[PBE] tetragonal HfNi2Si2 (space group #139): cell volume per atom = 13.6 Å^3/atom
[PBEsol] rhombohedral ordered Ge0.6Si0.4 (space group #160), -1.5% biaxial strain in the (100) plane: cell volume per atom = 21.2 Å^3/atom
[PET-MAD-S 1.6 (machine-learned potential)] fresnoite (Ba2TiSi2O8): cell volume per atom = 14.7 Å^3/atom [experimental value: volume = 14.57 Å³/atom (diffraction)]
[PBEsol] La3Tl (space group Pm-3m), -1.2% biaxial strain in the (001) plane: cell volume per atom = 30.4 Å^3/atom [experimental value: unstrained La3Tl (Pm-3m): volume = 33.75 Å³/atom (diffraction)]
[PBE+D3(BJ)] trigonal HfSeTe (space group #156): cell volume per atom = 26.5 Å^3/atom
[MACE-MPA-0 (machine-learned potential)] monoclinic Co3Ni2Si10 (space group #12), +1.5% uniaxial strain along [010]: cell volume per atom = 13.2 Å^3/atom
[SevenNet-0 (machine-learned potential)] Pb2HfTiO6 (space group R3m): cell volume per atom = 13.7 Å^3/atom
[PET-MAD-S 1.6 (machine-learned potential)] Ba3ZnP2S (space group P4/mmm): cell volume per atom = 33.4 Å^3/atom
[PBEsol] tetragonal ordered CdTe0.5Se0.5 (space group #115), -2.4% biaxial strain in the (110) plane: cell volume per atom = 30.6 Å^3/atom
[MACE-MPA-0 (machine-learned potential)] orthorhombic Li2PdO2 (space group #71): cell volume per atom = 10.8 Å^3/atom [experimental value: volume = 10.41 Å³/atom (diffraction)]
[PBE] monoclinic Ta3Co3Ge2Si (space group #11): cell volume per atom = 13.9 Å^3/atom
[r2SCAN] monoclinic ordered Cd2Sb3I0.5Cl0.5 (space group #5): cell volume per atom = 33.5 Å^3/atom